Calculated properties

rev-vdW-DF2 gives Pt5Al3 in Pbam (remark: doubtful: it includes the strain energy of another functional's geometry) a heat of formation of -0.91 eV/atom. Experiment gives it a formation enthalpy of -704 kJ/mol (quoted from the de Boer and Pretorius compilations).

PET-OMat-S (machine-learned potential) predicts that Sc3PtGaAl2SnGe in Ima2 has a heat of formation of -0.78 eV/atom.

SevenNet-0 (machine-learned potential) gives Ca2V2Ni11Pd in I4/mmm a heat of formation of -0.05 eV/atom.

r2SCAN meta-GGA gives Tl2InBr4Cl in I4mm a heat of formation of -1.13 eV/atom.